Calculated properties

[PBEsol] BaAg2 (space group Imma): E_f = -0.3 eV per atom
[r2SCAN] NaNbB2O6 (space group Cc): E_f = -2.6 eV per atom
[PBE] Sc2Sb (space group P4/nmm): E_f = -0.8 eV per atom
[r2SCAN] Ti2CuCd (space group P4/mmm): E_f = -0.1 eV per atom
[r2SCAN+rVV10] Sc2OsZn (space group Fm-3m): E_f = -0.5 eV per atom
[r2SCAN] Li2ZnS2 (space group P3m1): E_f = -1.3 eV per atom
[r2SCAN] NaCaSb3O9 (space group R-3): E_f = -2.0 eV per atom
[r2SCAN+rVV10] AuInGa (space group F-43m): E_f = -0.2 eV per atom
[optB86b-vdW] Tl5GaS4 (space group P-1): E_f = -0.5 eV per atom
[r2SCAN] VNiPt6 (space group Pm): E_f = -0.3 eV per atom
[r2SCAN] HoCuSi (space group P63/mmc): E_f = -0.7 eV per atom
[r2SCAN] Cd3Sb4O12F2 (space group R-3m): E_f = -1.7 eV per atom
[r2SCAN] thorite (thorium silicate): E_f = -3.6 eV per atom; vs experiment: formation enthalpy -2144 kJ/mol (powder, 298 K, oxide melt solution calorimetry)
[HSE06+D3] Bi3O2Cl5 (space group P-1): E_f = -1.2 eV per atom
[r2SCAN+rVV10] AgAuI2 (space group Ibam): E_f = -0.2 eV per atom
[HSE06] CsMoO3(OH) (space group P21/c): E_f = -1.8 eV per atom
[r2SCAN+rVV10] calcite-type aluminum orthoborate: E_f = -3.0 eV per atom
[r2SCAN+rVV10] Ag2ZrCl6 (space group R-3): E_f = -1.5 eV per atom
[PBEsol] Sc2Rh4PtB2Te (space group P4/mbm): E_f = -0.7 eV per atom
[r2SCAN] ErFe4Ge2 (space group Pnnm): E_f = -0.3 eV per atom
[r2SCAN] Ra3Ac4O9 (space group R3): E_f = -3.2 eV per atom
[r2SCAN] MoFeP (space group Pnma): E_f = -0.5 eV per atom
[r2SCAN] LiBaP (space group P-6m2): E_f = -1.1 eV per atom
[r2SCAN+rVV10] Na3AlTe3 (space group C2/c): E_f = -0.9 eV per atom